Simulation summary

strontium silver sulfide (SrAg₂S₂) in I4₁/amd by r²SCAN → volume 23.9 Å³/atom
TiSeS₄ in P2/m, -3.6% biaxial strain parallel to (100) by rev-vdW-DF2 → volume 19.2 Å³/atom
Ag₂In₂STe₃ in C2, at 3 GPa by GGA-PBEsol → volume 28.1 Å³/atom
gallium sulfide (GaS) in Fm3̄m by r²SCAN+D4 → volume 17.5 Å³/atom; vs expt.: GaS (P63/mmc): volume 21.57 Å³/atom (diffraction)
barium indium silicide (BaIn₆Si₂) in P4/mmm by r²SCAN+SOC → volume 26.0 Å³/atom
calcium magnesium tin oxide (CaMgSn₂O₆) in Pmn2₁ by GGA-PBEsol → volume 11.7 Å³/atom
Ta-W-Mo compound Ta₃W₂Mo₄ in P3̄m1 by GGA-PBEsol → volume 16.1 Å³/atom
barium calcium niobium oxide (Ba₃Ca₂Nb₄O₁₅) in P3m1 by GGA-PBEsol → volume 13.6 Å³/atom
barium strontium zirconium oxide (BaSrZr₂O₆) in R3m, at 5 GPa by rigid-ion Morse (force field) (remark: doubtful) → volume 14.2 Å³/atom
davemaoite (CaSiO₃) in Pm3̄m, at 6 GPa by HSE → volume 8.9 Å³/atom; vs expt.: CaSiO3 (P-1) at ambient pressure: volume 13.23 Å³/atom (diffraction)
La-Fe-Sn compound La₃FeSn in P4mm by r²SCAN → volume 28.8 Å³/atom
magnesium cadmium zinc sulfide (Mg₂CdZnS₄) in Cm, R3m configuration by HSE → volume 22.6 Å³/atom
Al₅GaP₅As in P1 by r²SCAN → volume 20.9 Å³/atom
La2Rh4PdBi3 in P-4m2 by N12 → volume 21.7 Å³/atom
Ni-Pd compound Ni₃Pd in I4/mmm, treated as non-magnetic by HSE → volume 11.7 Å³/atom
Bi₂InSbTe₆ in Pm by r²SCAN+rVV10 → volume 33.5 Å³/atom
Sc4SiSe2S in Cmmm by r²SCAN → volume 19.8 Å³/atom
Co-Pt-Ni compound CoPt₂Ni₉ in P3̄m1, +1% biaxial strain parallel to (0001) by GGA-PBEsol → volume 11.4 Å³/atom
MnFe2Ni8 in C2/m, +2.4% uniaxial strain along [100] by MEAM (force field) → volume 11.4 Å³/atom
Sc-Au-Ga compound Sc₃Au₂Ga in P4/mmm by LDA → volume 17.9 Å³/atom
hafnium tantalum titanium oxide (HfTa₂TiO₈) in P2/m by GGA-PBEsol (remark: doubtful) → volume 11.6 Å³/atom
potassium cadmium chloride (K₄CdCl₆) in R3̄c by HSE → volume 29.6 Å³/atom; vs expt.: volume 28.41 Å³/atom (diffraction)
hafnium palladium silicide (HfPdSi) in Pnma, -1.5% biaxial strain parallel to (001) by PET-MAD-S 1.6 (machine-learned potential) → volume 15.7 Å³/atom; vs expt.: unstrained HfPdSi (Pnma): volume 16.05 Å³/atom (diffraction)
La-Au-Sn compound La₃Au₂Sn₄ in C2/m by SevenNet-0 (machine-learned potential) → volume 28.3 Å³/atom
hafnium zirconium gallium antimonide (HfZr₅GaSb₂) in Amm2 by GGA-PBEsol → volume 21.2 Å³/atom
Ta-Al compound TaAl₃ in Fm3̄m by MACE-MPA-0 (machine-learned potential) → volume 16.2 Å³/atom; vs expt.: TaAl3 (I4/mmm): volume 15.75 Å³/atom (293 K, diffraction)
scandium hafnium zirconium nitride (Sc₂Hf₅ZrN₈) in I4/mmm, -3% biaxial strain parallel to (110) by r²SCAN → volume 11.0 Å³/atom
Hf₃Ni₃Ge₂Si in P6̄2m by GGA-PBEsol → volume 14.7 Å³/atom
Ge in Ia3̄ by Tersoff (force field) → volume 21.0 Å³/atom; vs expt.: Ge (Fd-3m): volume 22.63 Å³/atom (diffraction)
Mn-Al-Sn compound MnAl₆Sn₂ in P6̄2m by HSE (remark: doubtful) → volume 18.9 Å³/atom
pyrite PtN₂ by GGA-PBEsol → volume 9.2 Å³/atom
In₂Si₂O₇ in P2₁/m by r²SCAN → volume 11.8 Å³/atom; vs expt.: In2Si2O7 (C2/m): volume 11.89 Å³/atom (300 K, diffraction)